Calculated properties

| crystal | symmetry | system | theory | remark | result | lab value |
|---|---|---|---|---|---|---|
| rocksalt SrSe | Fm-3m | - | LDA | - | Voigt–Reuss–Hill shear modulus 31.44 GPa; polycrystalline Young's modulus (Hill) 78.01 GPa; elastic constant C11 120.0 GPa; elastic constant C12 15.16 GPa; elastic constant C44 22.05 GPa; highest Γ-point phonon frequency of the simulation cell 157.2 cm^-1 | - |
| TiAgF6 | P-1 | - | PBEsol | - | average volume per atom 15 Å³ per atom | volume 14.10 Å³/atom (diffraction) |
| NbZrMo4 | F-43m | - | MACE-MPA-0 (machine-learned potential) | - | average volume per atom 18 Å³ per atom | - |
| Nb4WC2N3 | P-6m2 | - | r²SCAN | - | average volume per atom 11 Å³ per atom | - |
| AuCoP | F-43m | - | r2SCAN+rVV10 | - | net magnetization 0.5 μ_B/atom | - |
| Au3SF2 | Immm | - | vdW-DF2 | - | average volume per atom 19 Å³ per atom | - |
| CsKLi2Te2 | P-3m1 | - | PBEsol | without LO-TO splitting | maximum zone-center phonon frequency (no LO-TO splitting) 270 cm^-1 | - |
| In4LaY | F-43m | - | HSE03 | - | average volume per atom 26 Å³ per atom | - |
| Sn6Si3Ge | R3m | - | N12 | - | lowest zone-center optical phonon frequency (negative if imaginary) 31.42 cm^-1 | - |
| Nb4AlGeC2 | P-6m2 | - | SG4 | - | mean density of states in a window of roughly ±0.2 eV centred on EF 0.373 states/eV per atom | - |
| wurtzite AlN | - | (11-20)-plane biaxial strain: -2.25%, cell clamped out of plane | LDA | - | elastic strain energy 17.80 meV atom⁻¹; ⟨σ∥⟩ (tension positive) -12.08 GPa | - |
| cubic ReO3 | Pm-3m | +1.5% uniaxial strain along [111] | r²SCAN | - | computed E_gap 0.0 eV | unstrained ReO3 (Pm-3m): band gap 0 eV (metallic, no gap) |
| Al4NP2As | P-4m2 | - | GFN1-xTB (tight binding) | - | average volume per atom 19 Å³ per atom | - |
| WAl2 | Cmcm | at 6 gigapascals | optB86b-vdW | - | mean density of states in a window of roughly ±0.2 eV centred on EF 0.262 states/eV per atom | - |
| Ba2Sr2Ti2Te7Se | P1 | - | PBEsol | - | longest Te bond length in the first coordination shell 2.597 Å | - |
| CrPt2Pd | P4/mmm | - | MACE-MPA-0 (machine-learned potential) | - | lowest zone-center optical phonon frequency (negative if imaginary) 111.9 cm^-1 | - |
| L12 Ni3Al | - | uniaxial [001] strain of +2%, laterally clamped | WC | - | mean density of states in a window of roughly ±0.2 eV centred on EF 1.079 states/eV per atom; average vF 2.157 10⁵ m/s; spin polarization around the Fermi energy -20.48 %; highest spin moment of any atom 0.162 Bohr magnetons | unstrained Ni3Al (cubic Cu3Au type (L1_2), Pm-3m): ordered moment 0.075 μB (for Ni, magnetisation) |
| InAlO3 | R-3 | - | TM | - | formation energy -2.4 eV/atom | - |
| Mg2ZnAs2 | P3m1 | - | r²SCAN | doubtful: two programs disagree under PBEsol | κL,c(300 K) 1.246 W/(m K) | - |
| RuAgZnSn | F-43m | - | WC | - | mean density of states in a window of roughly ±0.2 eV centred on EF 0.584 states/eV per atom; average vF 5.756 10⁵ m/s | - |
| Ag2CuGeS4 | I-4 | - | PBEsol | - | room-temperature resistivity 79 μΩ-cm | - |
| CsSnH | P21/m | - | PBEsol+SOC | - | lowest zone-center optical phonon frequency (negative if imaginary) 48.48 cm^-1 | - |
| Mg7Ga | P-6m2 | - | r²SCAN | - | room-temperature resistivity 12 μΩ-cm | - |
| rock-salt CaO | Fm-3m | +3.6% shear strain between [110] and [001] | r²SCAN | without LO-TO splitting | maximum zone-center phonon frequency (no LO-TO splitting) 285 cm^-1 | unstrained CaO (Fm-3m): highest zone-centre phonon 295 cm⁻¹ (infrared dielectric response) |